Calculations on T′-phase Nd2CuO4 (on the r2SCAN+U structure) with r²SCAN+U with independent particles and HSE06's gap, where absorption reaches 1 per μm (remark: by direct transitions alone, 0.88 eV above the indirect gap; 4f levels left out) yield a calculated optical gap of 3.21 eV.
With G0W0 and the Wannier-Mott model, for the lowest exciton, which may be dark or indirect, we obtain for RbAuI3 (space group C2/m) (on the r2SCAN+rVV10 structure) (remark: with the binding by the Wannier–Mott model) a calculated optical gap of 1.00 eV. As measured, it has a band gap of 1.11 eV (distorted double perovskite, monoclinic, powder absorption spectroscopy).
Calculations on Sr2ZnSn2OS6 (space group P-421m, #113) (on the r2SCAN structure) with G0W0 and the Wannier-Mott model, for the lowest exciton, which may be dark or indirect (remark: with the binding by the Wannier–Mott model) yield a calculated optical gap of 3.66 eV. In the lab, it shows a band gap of 3.52 eV (tetragonal).
With r²SCAN with independent particles and HSE06's gap, where absorption reaches 1 per μm, we obtain for perovskite SmScO3 (on the r2SCAN structure) (remark: 4f levels left out) a calculated optical gap of 6.32 eV. Measurements on SmScO3 (Pnma) find a band gap of 5.55 eV (film, ellipsometry).
Calculations on SmBiW2O9 (space group Pnma, #62) (on the r2SCAN structure) with r²SCAN with independent particles and HSE06's gap, where absorption reaches 1 per μm (remark: by direct transitions alone, 0.12 eV above the indirect gap; 4f levels left out) yield a calculated optical gap of 4.52 eV.
With r²SCAN with independent particles and HSE06's gap, where absorption reaches 1 per μm, we obtain for rutile (TiO2) (on the r2SCAN structure) a calculated optical gap of 3.89 eV. Experimentally, it has a band gap of 3.05 eV (rutile, 298 K).
With r²SCAN with independent particles and G0W0's gap, where absorption reaches 1 per μm, we obtain for orthorhombic CaTa2O6 (on the r2SCAN structure) a calculated optical gap of 5.70 eV. Experimentally, CaTa2O6 (phase not stated) has a band gap of 4.0 eV.
Calculations on δ-Y2S3 (on the r2SCAN structure) with r²SCAN with independent particles and HSE06's gap, where absorption reaches 1 per μm yield a calculated optical gap of 3.10 eV. Experimentally, Y2S3 (P21/m) has a band gap of 2.58 eV (monoclinic).
Calculations on tetragonal CsPb2Br5 (on the r2SCAN+rVV10 structure) with G0W0 and the Bethe-Salpeter equation, for the lowest exciton, which may be dark or indirect (remark: estimated for the indirect exciton, with the direct one at 4.64 eV) yield a calculated optical gap of 4.40 eV. As measured, CsPb2Br5 (I4/mcm) has an optical gap of 3.54 eV (tetragonal layered, powder, solid-state electronic absorption).
With r²SCAN+U+rVV10 with independent particles and HSE06's gap, where absorption reaches 1 per μm, we obtain for VOCl (space group Pmmn) (on the r2SCAN+U+rVV10 structure) (remark: by direct transitions alone, 0.23 eV above the indirect gap) a calculated optical gap of 3.26 eV. When VOCl (Pmmn) is measured, the band gap is 2.0 eV.
Calculations on K2Ce(PO4)2 (space group I41/amd) (on the r2SCAN structure) with r²SCAN with independent particles and HSE06's gap, where absorption reaches 1 per μm yield a calculated optical gap of 3.18 eV. In experiments on K2Ce(PO4)2 (P21/c), the band gap is 2.46 eV (optical absorption).
With G0W0 and the Wannier-Mott model, for the lowest exciton, which may be dark or indirect, we obtain for Ag2In2GeSe6 (space group Cc, #9) (on the r2SCAN+rVV10 structure) (remark: with the binding by the Wannier–Mott model) a calculated optical gap of 1.46 eV. Experimentally, it has a band gap of 1.62 eV (100 K, optical absorption edge).
With r²SCAN+rVV10 with independent particles and HSE06's gap, where absorption reaches 1 per μm, we obtain for chalcopyrite ZnSnAs2 (on the r2SCAN+rVV10 structure) a calculated optical gap of 0.82 eV. In experiments on it, the band gap is 0.73 eV.
Calculations on cubic NiS2 (on the r2SCAN structure) with r²SCAN with independent particles and HSE06's gap, where absorption reaches 1 per μm (remark: by direct transitions alone, 0.30 eV above the indirect gap) yield a calculated optical gap of 2.55 eV. In experiments on NiS2 (Pa-3), the band gap is 0.3 eV (pyrite).
With r²SCAN with independent particles and HSE06's gap, where absorption reaches 1 per μm, we obtain for CaZn2P2 (space group P-3m1, #164) (on the r2SCAN structure) (remark: by direct transitions alone, 1.10 eV above the indirect gap) a calculated optical gap of 2.62 eV.
With r²SCAN+rVV10 with independent particles and HSE06's gap, where absorption reaches 1 per μm, we obtain for Tl3TaS4 (space group I-43m, #217) (on the r2SCAN+rVV10 structure) a calculated optical gap of 3.43 eV. In the lab, it shows an optical gap of 2.6 eV (optical transmittance edge).